compound & space group & functional & remark & result & expt. \\
\hline
B1 In1 P2 & P3m1 & PET-MAD-S 1.6 (machine-learned potential) & - & Hill shear modulus 48.34 GPa; Young's modulus (Voigt–Reuss–Hill average) 122.9 GPa; C11 135.5 GPa; C12 47.92 GPa; C13 54.11 GPa; C33 254.1 GPa & - \\
Hf1 N4 Ta1 Zr2 & P4mm & MACE-MPA-0 (machine-learned potential) & - & Hill shear modulus 105.5 GPa; Young's modulus (Voigt–Reuss–Hill average) 281.1 GPa; C11 436.1 GPa; C12 264.4 GPa; C13 174.8 GPa; C33 429.2 GPa & - \\
α-Ti & P63/mmc & GFN1-xTB (tight binding) & - & Hill shear modulus 56.00 GPa; Young's modulus (Voigt–Reuss–Hill average) 150.0 GPa; energy relative to fcc 13.11 meV atom⁻¹ & shear modulus 44.8 GPa (polycrystal, annealed), Young's modulus 107 GPa (in tension) \\
Bi1 Li1 S2 & R-3m & PET-OMat-S (machine-learned potential) & - & Hill shear modulus 22.75 GPa; Young's modulus (Voigt–Reuss–Hill average) 58.09 GPa; C11 86.32 GPa; C12 31.43 GPa; C13 23.65 GPa; C33 65.50 GPa & - \\
Ga1 Na1 Te2 & I4/mcm & DFT-LDA & doubtful & Hill shear modulus 9.41 GPa; Young's modulus (Voigt–Reuss–Hill average) 25.45 GPa; C11 34.34 GPa; C12 31.98 GPa; C13 12.30 GPa; C33 80.94 GPa & - \\
cubic Laves phase lanthanum dialuminide & - & PET-OMat-S (machine-learned potential) & - & Hill shear modulus 47.41 GPa; Young's modulus (Voigt–Reuss–Hill average) 113.5 GPa; C11 139.2 GPa; C12 24.21 GPa; C44 41.66 GPa & C11 144 GPa \\
Al3 Ga1 O6 & R3 & DFT-LDA & - & Hill shear modulus 144.0 GPa; Young's modulus (Voigt–Reuss–Hill average) 360.9 GPa; C11 463.6 GPa; C12 165.7 GPa; C13 122.6 GPa & - \\
IrCoSi2 & Pmn21 & MACE-MPA-0 (machine-learned potential) & doubtful: it relaxed to a cell whose proportions differ from the given one's by over 8% & Hill shear modulus 89.98 GPa; Young's modulus (Voigt–Reuss–Hill average) 232.8 GPa; isotropic Poisson ratio (VRH) 0.293; polycrystalline longitudinal sound velocity 5.651 km/s; S-wave velocity of the polycrystalline material 3.055 km/s; elastic Debye temperature θ_D 429.2 K & - \\
Sn2GeSiO8 & C2 & MACE-MPA-0+D3(BJ) (machine-learned potential) & - & Hill shear modulus 13.88 GPa; Young's modulus (Voigt–Reuss–Hill average) 29.61 GPa; isotropic Poisson ratio (VRH) 0.067; polycrystalline longitudinal sound velocity 2.738 km/s; S-wave velocity of the polycrystalline material 1.866 km/s; elastic Debye temperature θ_D 239.4 K & - \\
Au & Fm-3m & MACE-MPA-0 (machine-learned potential) & - & Hill shear modulus 19.48 GPa; Young's modulus (Voigt–Reuss–Hill average) 55.75 GPa; C11 151.0 GPa; C12 127.2 GPa; C44 27.16 GPa; isotropic Poisson ratio (VRH) 0.431 & shear modulus 27 GPa (approximate value), Young's modulus 74.5 GPa (polycrystal, cast), C11 192.44 GPa (single crystal, 296.5 K), C12 157 GPa (fcc, single crystal, 298 K), C44 42 GPa (fcc), Poisson's ratio 0.42 (hard drawn) \\
ZrAlC2 & P4/mmm & PET-OMat-S (machine-learned potential) & - & Hill shear modulus 108.3 GPa; Young's modulus (Voigt–Reuss–Hill average) 271.0 GPa; C11 374.6 GPa; C12 90.69 GPa; C13 101.5 GPa; C33 304.2 GPa & - \\
Cu1 Fe6 Sn4 & R-3m & PET-OMat-S (machine-learned potential) & - & Hill shear modulus 20.43 GPa; Young's modulus (Voigt–Reuss–Hill average) 57.01 GPa; C11 123.2 GPa; C12 72.41 GPa; C13 60.56 GPa; C33 194.2 GPa & - \\
WMoN2 & P3m1 & PET-MAD-S 1.6 (machine-learned potential) & - & Hill shear modulus 160.5 GPa; Young's modulus (Voigt–Reuss–Hill average) 407.6 GPa; C11 483.8 GPa; C12 203.7 GPa; C13 175.5 GPa; C33 584.5 GPa & - \\
Zr3Ti3C2N4 & Cm & PET-MAD-S 1.6 (machine-learned potential) & - & Hill shear modulus 163.9 GPa; Young's modulus (Voigt–Reuss–Hill average) 398.4 GPa; isotropic Poisson ratio (VRH) 0.215; polycrystalline longitudinal sound velocity 8.539 km/s; S-wave velocity of the polycrystalline material 5.145 km/s; elastic Debye temperature θ_D 759.1 K & - \\
3R-gallium monoselenide & - & DFT-LDA & - & Hill shear modulus 19.17 GPa; Young's modulus (Voigt–Reuss–Hill average) 47.80 GPa; C11 104.1 GPa; C12 27.32 GPa; C13 12.44 GPa & - \\
L12 PdCu3 & - & MACE-MPA-0 (machine-learned potential) & - & Hill shear modulus 56.00 GPa; Young's modulus (Voigt–Reuss–Hill average) 148.5 GPa; C11 181.6 GPa; C12 122.1 GPa; C44 85.43 GPa; isotropic Poisson ratio (VRH) 0.326 & - \\
Al1 N5 Sc4 & I4/m & DFT (PBEsol) & - & Hill shear modulus 161.0 GPa; Young's modulus (Voigt–Reuss–Hill average) 387.5 GPa; C11 421.7 GPa; C12 120.0 GPa; C13 116.6 GPa & - \\
TlIn2P3 & I-4m2 & DFT (PBE) & doubtful & Hill shear modulus 26.93 GPa; Young's modulus (Voigt–Reuss–Hill average) 69.35 GPa; C11 96.02 GPa; C12 25.36 GPa; C13 42.37 GPa; C33 77.98 GPa & - \\
Al3 N2 P1 & Imm2 & SevenNet-0 (machine-learned potential) & - & Hill shear modulus 59.58 GPa; Young's modulus (Voigt–Reuss–Hill average) 154.6 GPa & - \\
MnCuPd2 & Pmmm & PET-OMat-S (machine-learned potential) & not the ground state & Hill shear modulus 48.63 GPa; Young's modulus (Voigt–Reuss–Hill average) 130.7 GPa; isotropic Poisson ratio (VRH) 0.343; polycrystalline longitudinal sound velocity 4.601 km/s; S-wave velocity of the polycrystalline material 2.248 km/s; elastic Debye temperature θ_D 309.8 K & - \\
zinc blende gallium(III) antimonide & - & AM05 & - & Hill shear modulus 30.80 GPa; Young's modulus (Voigt–Reuss–Hill average) 76.32 GPa; C11 78.44 GPa; C12 33.87 GPa; C44 38.25 GPa; isotropic Poisson ratio (VRH) 0.239 & shear modulus 35.4 GPa (zincblende, isotropic polycrystal average), Young's modulus 85 GPa (polycrystal, 298 K), C11 88.4 GPa (at 298 K, from ultrasonic wave velocities), C12 40.33 GPa (single crystal, 293 K, ultrasonic), C44 43.24 GPa (single crystal, 293 K, ultrasonic), Poisson's ratio 0.31 (zincblende) \\
Al3 Ir1 Ni1 Rh1 & P4mm & PET-OMat-S (machine-learned potential) & - & Hill shear modulus 86.07 GPa; Young's modulus (Voigt–Reuss–Hill average) 224.3 GPa; C11 287.1 GPa; C12 126.2 GPa; C13 161.8 GPa; C33 237.5 GPa & - \\
Ni1 Pd1 Ru2 Si4 & Pm & MACE-MPA-0 (machine-learned potential) & - & Hill shear modulus 87.24 GPa; Young's modulus (Voigt–Reuss–Hill average) 223.9 GPa; isotropic Poisson ratio (VRH) 0.283; polycrystalline longitudinal sound velocity 6.294 km/s; S-wave velocity of the polycrystalline material 3.462 km/s; elastic Debye temperature θ_D 480.4 K & - \\
Cd1 Cs2 F6 Pb1 & Fm-3m & PET-MAD-S 1.6 (machine-learned potential) & - & Hill shear modulus 21.67 GPa; Young's modulus (Voigt–Reuss–Hill average) 57.02 GPa; C11 103.0 GPa; C12 25.85 GPa; C44 14.43 GPa; isotropic Poisson ratio (VRH) 0.316 & - \\
Al1 Ga1 Sb2 & P-4m2 & RPBE & - & Hill shear modulus 28.60 GPa; Young's modulus (Voigt–Reuss–Hill average) 70.45 GPa; C11 86.50 GPa; C12 14.92 GPa; C13 29.98 GPa & - \\
Ca3PbF8 & P4/mmm & PET-MAD-S 1.6 (machine-learned potential) & - & Hill shear modulus 37.02 GPa; Young's modulus (Voigt–Reuss–Hill average) 96.41 GPa; C11 123.8 GPa; C12 63.68 GPa; C13 50.16 GPa; C33 155.7 GPa & - \\
Hg5Zn3SSe7 & R3m & PET-OMat-S (machine-learned potential) & - & Hill shear modulus 18.16 GPa; Young's modulus (Voigt–Reuss–Hill average) 48.21 GPa; C11 72.88 GPa; C12 32.09 GPa; C13 31.36 GPa; C33 85.23 GPa & - \\
rock salt muriate of potash & - & r2SCAN meta-GGA & - & Hill shear modulus 10.50 GPa; Young's modulus (Voigt–Reuss–Hill average) 26.65 GPa; C11 46.70 GPa; C12 5.49 GPa; C44 6.45 GPa & shear modulus 10.5 GPa (treated as isotropic solid), Young's modulus 24 GPa (single crystal, 298 K, forged), C11 40.69 GPa (NaCl type, single crystal, 298 K, adiabatic), C12 7.1 GPa (NaCl type, single crystal, 298 K), C44 6.2 GPa (rock-salt, single crystal, 293 K) \\
AuAsO2 & R-3m & MACE-MPA-0 (machine-learned potential) & - & Hill shear modulus 26.59 GPa; Young's modulus (Voigt–Reuss–Hill average) 72.53 GPa; C11 112.9 GPa; C12 60.30 GPa; C13 75.42 GPa; C33 181.1 GPa & - \\
Mg1 O6 Si2 Zn1 & R3 & rigid-ion Morse (force field) & - & Hill shear modulus 78.41 GPa; Young's modulus (Voigt–Reuss–Hill average) 207.3 GPa; C11 369.4 GPa; C12 160.0 GPa; C13 82.23 GPa; C33 364.1 GPa & - \\
Na2 O1 S1 & P31m & MACE-MPA-0 (machine-learned potential) & - & Hill shear modulus 15.24 GPa; Young's modulus (Voigt–Reuss–Hill average) 40.56 GPa; C11 58.80 GPa; C12 26.63 GPa; C13 25.80 GPa; C33 90.44 GPa & - \\
Hf1 O8 Si3 & P2/m & PET-MAD-S 1.6+D3(BJ) (machine-learned potential) & - & Hill shear modulus 180.7 GPa; Young's modulus (Voigt–Reuss–Hill average) 445.5 GPa; isotropic Poisson ratio (VRH) 0.233; polycrystalline longitudinal sound velocity 9.210 km/s; S-wave velocity of the polycrystalline material 5.435 km/s; elastic Debye temperature θ_D 867.0 K & - \\